Computed values

* C12H24INaO6 (R-3): r2SCAN+rVV10 bulk modulus B0 16 GPa
* ScRh3As2 (C2/m): r2SCAN meta-GGA Sc 3d PDOS per atom integrated over occupied states 1.8, band center ε_3d − EF of occupied Sc states -2.42 eV, Rh 4d PDOS per atom integrated over occupied states 8.2, band center ε_4d − EF of occupied Rh states -2.94 eV, As 4s PDOS per atom integrated over occupied states 1.5, band center ε_4s − EF of occupied As states -12.53 eV
* AgAuSnSe4 (Imma): r2SCAN+rVV10 volume-normalized absorption cross section of a small nanosphere in water (400–700 nm) 15 μm²/μm³, volume-normalized absorption cross section of a small nanosphere in water (700–1350 nm) 9.9 μm²/μm³
* Ti4HgGaN2 (P-6m2): r2SCAN meta-GGA V/N 13.5 A^3/atom
* Rb2Bi2S3F2 (C2/m): r2SCAN shifted to the HSE06 gap + SOC calculated absorption edge offset above Eg 0.03 eV, direct absorption onset at α = 10 μm⁻¹ 2.12 eV, maximum theoretical PV efficiency for a 0.5-micrometer-thick absorber (direct absorption only) 31.7 %
* Ta2Ru3Pt2 (C2/m): r2SCAN meta-GGA Ta-5d N(EF) per eV per Ta atom 0.48, Ru-4d N(EF) per eV per Ru atom 0.80, Pt-5d N(EF) per eV per Pt atom 0.35
* Ge3Te2Se (P3m1): r2SCAN + SOC spin-splitting energy ΔE (VB) 210 meV, energy separation of the spin-split conduction bands 40 meV, coefficient α of the linear-in-k spin splitting in the conduction band 0.97 eV Å
* Ra3TeSe2 (P-3m1): r2SCAN+rVV10 energy above the convex hull 10 meV per atom, cohesion energy 4.31 eV atom⁻¹, mass per unit volume 6.39 g cm⁻³, ΔHf (incl. SOC) -2.155 eV atom⁻¹
* Ca3PdGa2 (Pnma): r2SCAN meta-GGA DOS(EF) 0.64 per eV per atom
* Sr3Ti2VO8 (P-3m1): r2SCAN+U V/N 14.2 A^3/atom
* Cs2LiCr3F12 (R-3m): r2SCAN+U net magnetic moment μ 0.50 μB per atom
* PdAsTe (P213): HSE06 hybrid DFT calculated VBM–CBM gap 0.00 eV
* C6H5Cl3Se (P-1): r2SCAN+rVV10 first-order pressure coefficient of the electronic gap -115 meV/GPa, calculated band-gap deformation potential dE_g/d ln V 1.47 eV, calculated volume deformation potential of the minimum direct band gap 1.40 eV, inverse volume compressibility 12.8 GPa
* C2PN3Cl4 (Cmcm): r2SCAN+rVV10 hole mass along the b-axis 0.86 mₑ, mh* along a 7.1 mₑ, hole effective mass along the c axis 8.1 mₑ
* Ba2Co2F11 (P32): r2SCAN+U Ba 5p PDOS per atom integrated over occupied states 6.0, band center ε_5p − E_VBM of occupied Ba states -9.01 eV, Co 3d PDOS per atom integrated over occupied states 6.6, band center ε_3d − E_VBM of occupied Co states -4.34 eV, F 2p PDOS per atom integrated over occupied states 5.7, band center ε_2p − E_VBM of occupied F states -2.00 eV
* Ba2InAsTe5 (Cmc21): r2SCAN+rVV10 electron effective mass 0.46 mₑ
* Ga7Sn (I4/mmm): r2SCAN meta-GGA interband imaginary permittivity ε″ at 3 eV 5.6, interband imaginary permittivity ε″ at 5 eV 1.1
* Ti6PdSn (Pm-3): r2SCAN meta-GGA elastic stiffness constant C11 227 GPa, elastic stiffness constant C12 82.9 GPa, elastic stiffness constant C44 54.5 GPa
* PuSn3 (Pm-3m): r2SCAN meta-GGA largest sphere-integrated spin magnetisation 5.26 Bohr magnetons
* C11H13N5 (C2/c): r2SCAN+rVV10 V/N 8.0 A^3/atom
* Hf2ZnB2 (Cmmm): r2SCAN meta-GGA plasma energy 3.98 eV, rms Fermi velocity ⟨v_F²⟩^(1/2) 6.53 ×10⁵ m/s, ρ0λ product 20.9 ×10⁻¹⁶ Ω m², smallest intraband plasma frequency 3.68 eV, plasma frequency along the direction where it is highest 4.22 eV, resistivity scaling figure of merit ρλ for the best axis 19.0 ×10⁻¹⁶ Ω m²
* Y3Ga5TiO14 (P321): r2SCAN meta-GGA ΔHf -2.83 eV atom⁻¹
* lithium hypophosphite (C2/m): r2SCAN+rVV10 energy above the convex hull 55 meV per atom, cohesion energy 4.08 eV atom⁻¹, mass per unit volume 1.64 g cm⁻³
* CuAuSe4 (P21/m): HSE06 hybrid DFT calculated VBM–CBM gap 0.48 eV [expt.: optical gap = 0.52 eV (roughly, at room temperature, by diffuse reflectance)]